Simulation summary

compound & symmetry & system & measured & theory & remark & result \\
\hline
Ga4SnSe7 & Pc & - & volume 26.25 Å³/atom (293 K, diffraction) & revPBE & - & V/N 29.6 Å^3/atom \\
trigonal LN & - & - & electronic permittivity 4.5 (single crystal, at 1060 nm, square of refractive index at 1.06 um) & DFT-PBEsol & - & high-frequency relative permittivity 5.45 \\
Hg$_{3}$AsS$_{4}$Cl & P6$_{3}$mc & - & - & B3LYP & it relaxed far from the starting structure & formation energy -0.22 eV per atom \\
ZrB12 & Fm-3m & - & bulk modulus 234 GPa (from elastic constants measured at low temperature) & BLYP & - & bulk modulus K 221 GPa \\
RbPb$_{2}$Cl$_{5}$ & P2$_{1}$/c & cell and ions relaxed in r2SCAN+rVV10 & band gap 4.83 eV (monoclinic) & G₀W₀@r2SCAN, plus r2SCAN's shift by spin-orbit coupling & - & calculated band-gap energy 5.00 eV \\
MoOCl$_{2}$ (molybdenum oxydichloride) & C2/m & - & - & DFT-HSE06 & - & V/N 22.3 Å^3/atom \\
Nd3Ni13B2 & P6/mmm & - & Debye temperature 285.9 K (calorimetric) & B3LYP & - & Debye temperature 368 K \\
isoferroplatinum (FePt$_{3}$) & - & - & formation enthalpy -82.78 kJ/mol, or -0.2145 eV/atom (high-temperature direct synthesis calorimetry) & revPBE+D3 & - & formation energy -0.20 eV per atom \\
Ca$_{2}$N (dicalcium nitride) & R$\bar{3}$m & - & bulk modulus 48.9 GPa (powder, synchrotron XRD in a diamond anvil cell without pressure medium) & B3LYP, Reuss's bound, as under hydrostatic pressure & - & bulk modulus K 32 GPa \\
CoS$_{2}$ (cobalt disulfide) & Pa$\bar{3}$ & - & - & RPBE & - & elastic constant C$_{33}$ 188 GPa; elastic constant C$_{44}$ 67.8 GPa; elastic constant C$_{66}$ 67.8 GPa \\
2H-WSe2 & P63/mmc & - & highest zone-centre phonon 310 cm⁻¹ (resonant Raman scattering) & optB88-vdW & without LO-TO splitting & highest Γ-point phonon frequency 295 cm-1 \\
Heusler Ni$_{2}$NbGa & - & - & - & PBE0 & - & formation energy -0.40 eV per atom \\
LuIr$_{2}$ & Fd$\bar{3}$m & - & volume 17.25 Å³/atom (diffraction) & SCAN & - & V/N 16.9 Å^3/atom \\
GaF3 & R-3c & - & band gap 9.6 eV (rhombohedral) & DFT-r2SCAN & - & calculated min. direct gap 6.24 eV \\
wakefieldite (cerium orthovanadate) & - & - & - & r2SCANh & in its own antiferromagnetic order & total magnetic moment per atom 0.00 Bohr magnetons per atom \\
HoIr & Pm$\bar{3}$m & - & - & RPBE & 4f moments left out & site-resolved spin magnetic moment of Ir 0.00 μ_B \\
bytízite (Cu$_{3}$SbSe$_{3}$) & - & - & volume 20.70 Å³/atom (diffraction) & vdW-DF2 & - & V/N 24.4 Å^3/atom \\
Zn$_{2}$MoO$_{4}$(TeO$_{3}$) & P2$_{1}$ & - & - & r2SCAN0 & - & calculated band-gap energy 5.97 eV \\
InF$_{3}$ (indium(III) fluoride) & R$\bar{3}$c & geometry: r2SCAN & band gap 8.2 eV & G₀W₀@r2SCAN, plus r2SCAN's shift by spin-orbit coupling & - & calculated band-gap energy 8.56 eV \\
orthorhombic copper(II) telluride & - & - & a = 3.1, b = 4.02, c = 6.86 Å (diffraction, on the paper's own axes) & vdW-DF2 & - & lattice parameter a 3.519 Å; cell parameter along the b axis 4.138 Å; cell parameter along the c axis 7.450 Å \\
kesterite Cu2ZnGeS4 & I-4 & - & - & optB88-vdW & - & V/N 19.1 Å^3/atom \\
TiOBr (titanium oxybromide) & Pmmn & - & band gap 1.65 eV & HSE06+D3 & - & calculated band-gap energy 2.14 eV \\
monoclinic lithium carbonate & - & - & formation enthalpy -1215.9 kJ/mol (298 K) & PBE+D3 & - & formation energy -1.96 eV per atom \\
spinel zinc manganite & - & - & - & PBEsol, harmonic, on the crystal relaxed again in that & - & highest phonon frequency as q → 0 including the nonanalytic term 673 cm-1 \\